Q: What does PBEsol+DMFT at 600 K with a fixed double counting, paramagnetic give for Lu5Mn6C9 (I-43m, No. 217) (double counting: fixed, kelvin: 600)?
A: The paramagnetic DMFT band gap is 0.0 eV, the DMFT mass renormalization is 1.3, the DMFT electronic specific heat coefficient per formula unit is 18.6 mJ/(mol K²), the maximum persistent local magnetic moment along one axis in the paramagnetic state (DMFT) is 0.3 μ_B and the largest instantaneous local magnetic moment along one axis from DMFT is 1.97 μ_B.

Q: What does r²SCAN with spin-orbit coupling give for IrTeBr (P63mc)?
A: The E_g (r2SCAN+SOC) is 1.22 eV.

Q: What does HSE06 give for Ba12Ho7AlO24 (R-3, No. 148)?
A: The formation energy per atom is -3.06 eV/atom.

Q: What does r²SCAN+rVV10 give for Eu2IBrF2 (Pmma, No. 51)?
A: The formation energy per atom is -3.18 eV/atom.

Q: What does r²SCAN give for Sr2GaSbO6 (P2_1/m, No. 11)?
A: The formation energy per atom is -2.44 eV/atom.

Task: estimate the r²SCAN+rVV10 result for BaSe7O15 (Pm).
Answer: magnetization M 0.00 Bohr magnetons per atom

Q: What does r²SCAN give for GdRh2GeSi (P4/nmm, No. 129)?
A: The volume is 17.0 Å³ per atom.

Task: estimate the HSE06 result for Sr2CuAlO4 (P2_1/m, No. 11).
Answer: calculated lowest direct bandgap 2.83 eV

Task: estimate the HSE06 result for KTbO2 (R-3m, No. 166) (remark: 4f levels left out).
Answer: calculated lowest direct bandgap 5.69 eV

Q: What does r²SCAN give for Ta3Co3B2P (P-62m)?
A: The volume is 11.4 Å³ per atom.

Task: estimate the r²SCAN with spin-orbit coupling result for K2NiCl6 (Fm-3m, No. 225).
Answer: valley splitting energy at the top of the valence band with the r2SCAN meta-GGA 0.000 meV

Q: What does vdW-DF3-opt2 give for LiGaS2 (P-4m2)?
A: The volume is 19.7 Å³ per atom.
Measurements on LiGaS2 (Pna21) find a volume of 19.90 Å³/atom (diffraction).